Calculated properties

Q: What does r2SCAN give for LaRh2B2C (space group I4/mmm)?
A: The calculated density is 8.078 g/cm³, the mean nearest-neighbour distance is 1.948 angstrom, the cell parameter a is 3.884 angstrom, the c is 10.31 angstrom and the mean bond length between the Rh site and its 4 nearest neighbours is 2.221 angstrom.
In experiments on it, a = 3.896, c = 10.247 Å (polycrystal, powder X-ray diffraction).

Q: What does r2SCAN give for CaCd3Zn (space group I4mm)?
A: The calculated density is 6.287 g/cm³, the mean nearest-neighbour distance is 2.792 angstrom, the cell parameter a is 4.339 angstrom, the c is 12.42 angstrom and the average first-shell bond length around the Cd site is 2.927 angstrom.

Q: What does r2SCAN give for Hf2Ir6C (space group Fm-3m)?
A: The calculated density is 19.49 g/cm³, the mean nearest-neighbour distance is 2.226 angstrom, the cell parameter a is 8.035 angstrom and the average first-shell bond length around the Ir site is 2.051 angstrom.

Task: estimate the r2SCAN result for GaZrCN (space group R3m).
Answer: calculated density 5.872 g/cm³, mean nearest-neighbour distance 2.046 angstrom, cell parameter a 3.338 angstrom, c 16.44 angstrom and mean bond length between the Ga site and its 6 nearest neighbours 2.521 angstrom

Q: What does r2SCAN give for Cu3In (space group Pm-3m)?
A: The calculated density is 9.148 g/cm³, the mean nearest-neighbour distance is 2.696 angstrom, the cell parameter a is 3.813 angstrom and the mean bond length between the Cu site and its 12 nearest neighbours is 2.696 angstrom.

Q: What does r2SCAN give for YRhAuCu (space group Pmmm)?
A: The calculated density is 11.11 g/cm³, the mean nearest-neighbour distance is 2.794 angstrom, the cell parameter a is 3.932 angstrom, the lattice parameter b is 3.969 angstrom, the c is 4.330 angstrom and the mean bond length between the Cu site and its 12 nearest neighbours is 2.885 angstrom.

Task: estimate the r2SCAN result for MgZn3S4 (space group P-43m).
Answer: calculated density 3.561 g/cm³, mean nearest-neighbour distance 2.354 angstrom, cell parameter a 5.458 angstrom and mean bond length between the Mg site and its 4 nearest neighbours 2.422 angstrom

Q: What does PBEsol give for LaWO4 (space group Cmmm)?
A: The calculated density is 7.518 g/cm³, the mean nearest-neighbour distance is 2.021 angstrom, the cell parameter a is 7.141 angstrom, the lattice parameter b is 7.145 angstrom, the c is 3.348 angstrom and the mean bond length between the La site and its 6 nearest neighbours is 2.381 angstrom.